DFT results

Task: estimate the G₀W₀@r²SCAN result for BHS (#198) (start: r²SCAN).
Answer: least direct gap by G0W0 from r2SCAN 5.32 eV and excess of the least direct gap over the band gap by G0W0 from r2SCAN 0.06 eV

Task: estimate the r²SCAN+rVV10 result for SnTaSe$_2$ (#194).
Answer: calculated band gap 0.00 eV

Q: What does DFT-r2SCAN give for Th$_2$Ru$_3$Ir$_3$B$_4$ (#65)?
A: The calculated band gap is 0.00 eV.

Q: What does r²SCAN+rVV10 give for GeI (#164)?
A: The density is 4.93 g/cm³, the energy above competing phases is 68 meV/atom, the cohesive energy is 2.92 eV/atom and the states at Fermi level is 0.04 per eV per atom.

Task: estimate the DFT-r2SCAN result for KRu$_2$Cl$_6$ (#162).
Answer: volume 25.8 Å³/atom

Q: What does r²SCAN+U give for AgCrF$_4$ (#43)?
A: The volume is 12.8 Å³/atom.

Q: What does r²SCAN+rVV10 give for AgI$_8$Br (#1)?
A: The formation energy is -0.09 eV/atom.

Q: What does DD-r²SCANH with spin-orbit coupling give for Li2CdSiS4 (Pmn21)?
A: The calculated band gap is 4.85 eV.
In experiments on it, the band gap is 3.76 eV.

Task: estimate the r²SCANh result for K$_2$MnOF$_4$ (#123).
Answer: calculated least direct gap 3.30 eV and density 3.00 g/cm³

Task: estimate the r²SCAN+rVV10 result for TaNbS (P4mm).
Answer: volume 17.0 Å³/atom

Task: estimate the DFT-r2SCAN result for RbAu3Sn2 (P-1).
Answer: volume 28.9 Å³/atom

Q: What does PBE0 give for LuBrF$_2$ (#164)?
A: The volume is 18.5 Å³/atom.

Q: What does DFT-HSE06 give for TeO2 (P-421c)?
A: The formation energy is -0.92 eV/atom.
Experiment gives TeO2 (P41212) a formation enthalpy of -77.3 kcal/mol (298 K).

Q: What does r²SCAN+U give for Cr$_3$VO$_8$ (#71)?
A: The largest atomic moment is 2.05 μB, the magnetisation is 0.71 T, the size of the spin polarisation at Fermi level is 100 % and the lead of parallel spins over the best other order is 47 meV per magnetic atom.

Q: What does r²SCAN+rVV10 give for Cs$_2$HfAl$_2$As$_4$ (#132)?
A: The volume is 29.7 Å³/atom.

Task: estimate the DFT-HSE06 result for orthorhombic perovskite LaScO$_3$.
Answer: calculated least direct gap 5.85 eV
Experiment gives it a band gap of 6.0 eV (onset of optical conductivity).